DFT (r2SCAN) run on Mg2Sr (Imma, No. 74) finished: interband imaginary permittivity ε″ at 0.5 eV = 95, interband imaginary permittivity ε″ at 0.75 eV = 50, interband imaginary permittivity ε″ at 1 eV = 32, interband imaginary permittivity ε″ at 1.25 eV = 25, interband imaginary permittivity ε″ at 1.5 eV = 16, interband imaginary permittivity ε″ at 2 eV = 6.9
hybrid DFT (HSE06) run on K6CdTe4 (P63mc) finished: calculated lowest direct bandgap = 2.38 eV, calculated band gap with SOC = 2.20 eV, calculated minimum direct band gap with spin-orbit coupling = 2.20 eV; vs lab value: band gap = 2.51 eV (powder, optical)